DFT results

| Compound | Space group | System | Functional | Remark | Result | measured |
|---|---|---|---|---|---|---|
| Mg2SiCO6 | R32, no. 155 | - | DFT-PBE | - | computed direct band gap 4.497 eV | - |
| MoTaN2 | P63/mmc | - | DFT-r2SCAN | - | volume 10.4 Å³/atom | - |
| KAgO | F-43m | - | DFT-HSE06 | - | computed bandgap energy 0.91 eV | - |
| Ge3S2Se | P2/m | - | DFT-r2SCAN | doubtful: it includes the strain energy of another functional's geometry | enthalpy of formation -0.13 eV/atom | - |
| GeC | P63/mmc, no. 194 | initial structure: NiAs type | PBEsol+D3(BJ) | - | computed bandgap energy 0.00 eV | - |
| CsCdF2I | Pmmm, no. 47 | - | PBE+D3(BJ) | - | CBM effective mass 0.35 m₀ | - |
| I-AuBr | I41/amd | +1.5% biaxial strain in the (001) plane | optB88-vdW | - | directional harmonic mean hole mass ⟨1/m_h*⟩⁻¹ 0.511 m₀; strain-induced change in total energy 0.896 meV per atom; average in-plane normal stress (+ tensile, − compressive) 0.321 GPa | - |
| GaBP2 | R3m, no. 160 | under biaxial strain of -2% in the (0001) plane | PET-OMAD-S (machine-learned potential) | without LO-TO splitting | highest-frequency Γ mode without LO–TO splitting 710 cm^-1 | - |
| ThFe2H2 | P6/mmm | - | DFT-PBEsol | - | bulk modulus B 144 GPa | - |
| fluorite CaF2 | - | +0.5% strain applied along the [001] axis | PBE+D3(BJ) | - | volume 13.7 Å³/atom | unstrained CaF2 (Fm-3m): volume = 13.59 Å³/atom (diffraction) |
| Rb2SnI6 | Fm-3m, no. 225 | - | DFT-PBEsol | - | enthalpy of formation -1.09 eV/atom | - |
| SnGeSiO6 | Cc, no. 9 | - | SevenNet-0 (machine-learned potential) | - | bulk modulus B 81 GPa | - |
| NbWSe3Te | P3m1, no. 156 | under biaxial strain of -3% in the (0001) plane | r2SCAN+rVV10 | - | N(E) within ~0.2 eV of E_F 0.792 states/eV per atom; strain-induced change in total energy 26.23 meV per atom; average in-plane normal stress (+ tensile, − compressive) -5.755 GPa | - |
| Al2PCl2Br | P2/m, no. 10 | under +1.5% shear between [001] and [010] | PBE+D3(BJ) | - | strain-induced change in total energy 0.158 meV per atom | - |
| ScGaAl2N4 | P3m1, no. 156 | - | DFT-PBE | - | computed direct band gap 3.138 eV | - |
| V2MoO8 | - | sheet, +1% uniaxial strain along a shortest lattice vector | DFT-r2SCAN | - | transverse in-plane strain ε_trans -0.700 % | - |
| Mn2Fe3Ni7 | Fmmm | -1% biaxial strain in the (001) plane | MEAM (force field) | - | strain-induced change in total energy 2.405 meV per atom; average in-plane normal stress (+ tensile, − compressive) -3.375 GPa | - |
| GaN | P63/mmc, no. 194 | - | DFT-r2SCAN | - | energy relative to wurtzite 613.5 meV per atom | - |
| Pb2SbBr | P3m1, no. 156 | under biaxial strain of +0.75% in the (0001) plane | DFT-PBE | - | CBM effective mass 0.37 m₀ | - |
| PtNiSn2 | P-3m1, no. 164 | - | optB86b-vdW | - | N(E) within ~0.2 eV of E_F 0.441 states/eV per atom; average Fermi velocity 8.180 10⁵ m/s | - |
| SrCaPb2O6 | P4/mmm, no. 123 | in the unit cell of SrCaZr2O6 | DFT-PBEsol | - | average nearest-neighbour interatomic distance 2.222 Å; average distance from the Pb site to its 6 nearest neighbors 2.057 Å | - |
| Hf2TiVN4 | Cmmm, no. 65 | - | MACE-MPA-0 (machine-learned potential) | - | volume 10.6 Å³/atom | - |
| YSc4InN6 | Cm, no. 8 | under +3.6% shear between [010] and [001] | DFT-r2SCAN | doubtful | low-frequency dielectric constant 53.3 | - |
| WMo3N4 | P-3m1, no. 164 | under biaxial strain of +2% in the (0001) plane | PET-OMAD-S (machine-learned potential) | - | strain-induced change in total energy 14.07 meV per atom; average in-plane normal stress (+ tensile, − compressive) 11.14 GPa | - |
| Si3Ge5 | Cm, no. 8 | +1.5% (001) biaxial strain, out-of-plane dimension fixed | GFN1-xTB (tight binding) | - | strain-induced change in total energy 5.416 meV per atom; average in-plane normal stress (+ tensile, − compressive) 2.377 GPa | - |
| Ti2MnFe | P4/mmm, no. 123 | under biaxial strain of +2.25% in the (001) plane | DFT (LDA) | - | magnetization M 0.14 Bohr magnetons per atom | - |
| MgCd2Se3 | P21, no. 4 | -1% strain applied along the [010] axis | DFT-r2SCAN | - | CBM effective mass 0.15 m₀ | - |
| kyanite (Al2SiO5) | P-1 | - | DFT-PBEsol | - | computed direct band gap 5.644 eV | band gap = 9.4 eV (kyanite, 300 K, normal-incidence specular reflectance) |
| Ga2TeSe | R3m | +2.25% uniaxial strain along [1-100], other dimensions held | DFT (LDA) | - | computed bandgap energy 0.21 eV | GaTe0.5Se0.5 (alloy, monoclinic, C2/m): band gap = 1.8 eV (nanostructure, photoluminescence) |
| Y2Sc3N5 | R-3m, no. 166 | under biaxial strain of -0.75% in the (10-10) plane | SevenNet-l3i5 (machine-learned potential) | - | volume 12.7 Å³/atom | - |
| Ge2SSe | R-3m, no. 166 | - | DFT-PBEsol | - | volume 20.2 Å³/atom | - |
| LaYAl2O6 | R32, no. 155 | under biaxial strain of +2.4% in the (0001) plane | PET-OMAD-S (machine-learned potential) | - | strain-induced change in total energy 16.52 meV per atom; average in-plane normal stress (+ tensile, − compressive) 9.944 GPa | - |